Calculated properties

## MoW2Si6(100) surface [Fmmm], 9.1 Å thick film
DFT-PBE results
work function Φ: 4.32 eV

## HfGeTe4 [Cmc21]
DFT-PBEsol results
lattice parameter a: 3.952 Å
unit cell dimension b: 15.83 Å
c-axis length: 10.85 Å
volumetric mass density: 7.451 g/cm^3
mean distance to the closest neighbouring atom: 2.730 Å
separation of the closest pair of atoms: 2.677 Å
expt.: a = 3.979, b = 15.953, c = 10.973 Å (290 K, diffraction, on the paper's own axes), density = 7.35 g/cm³ (orthorhombic, 113 K, X-ray density)

## NaBH4 [P42/nmc], neutral H vacancy, 24-atom cell, from the pure elements
SevenNet-l3i5 (machine-learned potential) results
defect formation enthalpy ΔHf: 1.45 eV

## MgZnBi4O12 [Pm]
MACE-MPA-0 (machine-learned potential) results
mean atomic volume: 14.1 Å^3/atom

## VGeSi(110) surface [F222], 4.1 Å thick film
MACE-MPA-0 (machine-learned potential) results
specific surface energy: 1.57 J/m2

## ordered Sn1.5Ge1.5N4 [P-6], sulfur substitutional on nitrogen (S_N) (next to 3 Sn), substitution level 1/16
DFT-PBE results
calculated largest eigenvalue gap in the neighborhood of the Fermi level: 0.364 eV
calculated HOMO-LUMO energy gap ΔEHL: 0.000 eV

## CuAl2(11-20) surface [P-3m1], 7.1 Å thick film
PET-OMat-S (machine-learned potential) results
specific surface energy: 1.09 J/m2

## VOCl [Pmmn], sheet, 1 layer
LDA+U results
calculated energy gap: 1.74 eV
expt.: bulk VOCl (Pmmn): band gap = 2.0 eV